Simulation summary

When MgCdZn2S4 (P3m1) (+0.5% biaxial strain in the (0001) plane) is calculated with mBJ, the theoretical smallest valence-to-conduction band gap at the same k-point is 3.374 eV.
We ran DFT-PBE on VCo4Ge2 (P42/mnm) and found that its volume is 13 Å3/atom.
When ordered Cd0.5Hg0.5I2 (C2/m) is calculated with DFT (LDA) (remark: without LO-TO splitting), the maximum zone-center phonon frequency (no LO-TO splitting) is 137 cm-1.
When Zr2TiMoSi8 (P2) (-1% uniaxial strain along [100]) is calculated with PET-OMat-S (machine-learned potential), the energy relative to the unstrained structure is 1.030 meV per atom and the applied uniaxial stress (σ > 0 for tension) is -2.177 GPa.
When LaZrTaO6 (P312) (on the lattice of LaTiTaO6) is calculated with DFT (r2SCAN), the theoretical smallest valence-to-conduction band gap at the same k-point is 4.743 eV.
When Ga (Fm-3m) is calculated with PBE+D3, the volume is 18 Å3/atom. In the lab, Ga (Cmcm) shows a volume of 18.68 Å³/atom (257 K, diffraction).
When Cd2Zn3S3Se2 (R3m) (+1.6% biaxial strain in the (0001) plane) is calculated with DFT (LDA), the unit-cell parameter a is 4.013 angstrom, the unit-cell edge length c is 48.24 angstrom, the crystallographic density Dx is 4.998 g cm⁻³, the mean nearest-neighbour distance is 2.410 angstrom, the shortest Zn–neighbor distance in the first coordination shell is 2.291 angstrom and the longest Zn–X distance (X = first-shell neighbor) is 2.442 angstrom.
We ran PW91 on PbSn (R-3m) (+1.5% biaxial strain in the (10-10) plane) and found that its theoretical band gap is 0.0 eV.
When Sn2Si4C3Ge3 (P3m1) (at 1 GPa) is calculated with rev-vdW-DF2, the theoretical band gap is 0.0 eV.
We ran PBE+D3(BJ) on HgSnS3 (R-3) and found that its theoretical smallest valence-to-conduction band gap at the same k-point is 0.629 eV.
We ran DFT-PBEsol on B2 CsCl (at 1.5 GPa) and found that its mean electronic dielectric constant ε∞ is 3.115, its n∞ (orientational average) is 1.765 and its optical birefringence (extraordinary minus ordinary) is 0.000. In experiments on CsCl (Pm-3m) at ambient pressure, the electronic permittivity is 2.6 (square of refractive index) and the refractive index is 1.6418 (at 589 nm).
When Sn3Ge2C (P3m1) (-3.6% biaxial strain in the (0001) plane, other dimensions held) is calculated with rev-vdW-DF2, the theoretical band gap is 0.0 eV.
We ran CHGNet 0.3.0 (machine-learned potential) on alpha-Cr2O3 and found that its volume is 10 Å3/atom. When it is measured, the volume is 9.65 Å³/atom (diffraction).
When ordered PbSi0.5Ge1.5 (P3m1) (+2% biaxial strain in the (0001) plane) is calculated with DFT-PBE, the volume is 30 Å3/atom.
We ran r2SCAN+D4 on In2GaAlO6 (R3) and found that its harmonic mean of the directional hole effective masses is 1.886 m₀.
We ran DFT-PBE on zinc-blende Sn0.5Ge0.5 (remark: without LO-TO splitting) and found that its maximum zone-center phonon frequency (no LO-TO splitting) is 219 cm-1.